Simulation summary

tungsten | BEEF-vdW | mean atomic volume 16.1 Å³ per atom [experiment: volume = 15.85 Å³/atom (298 K, diffraction)]
EuBiW2O9 (#62) | r2SCAN0 | mean atomic volume 13.9 Å³ per atom [experiment: volume = 13.99 Å³/atom (293 K, diffraction)]
LaRh (Cmcm) | vdW-DF3-opt2 | mean atomic volume 23.2 Å³ per atom
MnPS3 (C2/m) | MS2 | mean atomic volume 21.8 Å³ per atom
indium(III) chloride (#12) | PBE0 | mean atomic volume 31.3 Å³ per atom
BaCuB2O5 (#5) | revPBE+D3 | mean atomic volume 13.3 Å³ per atom [experiment: volume = 13.04 Å³/atom (diffraction)]
hematite (iron(III) oxide) | r2SCAN meta-GGA | mean atomic volume 10.0 Å³ per atom [experiment: volume = 10.09 Å³/atom (diffraction)]
ThRh3 (Pm-3m) | r2SCAN0 | mean atomic volume 16.9 Å³ per atom [experiment: volume = 17.82 Å³/atom (diffraction)]
Magnéli phase V5O9 | PBE0 | mean atomic volume 10.1 Å³ per atom [experiment: volume = 9.99 Å³/atom (diffraction)]
CdSb-type zinc monoarsenide | vdW-DF-cx | mean atomic volume 19.2 Å³ per atom [experiment: volume = 19.46 Å³/atom (100 K, diffraction)]
rock-salt niobium mononitride | PET-OMat (a learned potential that was trained on PBE), at its own relaxed structure and not DFT's | mean atomic volume 11.1 Å³ per atom [experiment: volume = 10.47 Å³/atom (diffraction)]
orthorhombic PtSi (Pnma) | r2SCAN+rVV10 | mean atomic volume 14.9 Å³ per atom [experiment: volume = 14.95 Å³/atom (diffraction)]
β-Bi2Mo2O9 | r2SCAN0 | mean atomic volume 14.7 Å³ per atom [experiment: volume = 14.81 Å³/atom (diffraction)]
monazite cerium(III) phosphate | DFT (PBEsol) | mean atomic volume 12.4 Å³ per atom [experiment: volume = 12.37 Å³/atom (diffraction)]
Eu9MgB20O41S2 (#176) | DFT (PBEsol) | mean atomic volume 10.1 Å³ per atom
TiS3 (P21/m) | rev-vdW-DF2 | mean atomic volume 18.4 Å³ per atom [experiment: volume = 18.12 Å³/atom (293 K, diffraction)]